Simulation summary

compound & symmetry & observed & theory & volume per atom [Å³ per atom] \\
\hline
Fe$_2$CoNi & P$\bar{6}$m2 & - & PBEsol & 10.6 \\
ordered Mg$_{0.25}$Cd$_{0.75}$ & Pm$\bar{3}$m & Mg0.25Cd0.75 (P63/mmc): volume 21.22 Å³/atom (diffraction) & r2SCAN & 21.1 \\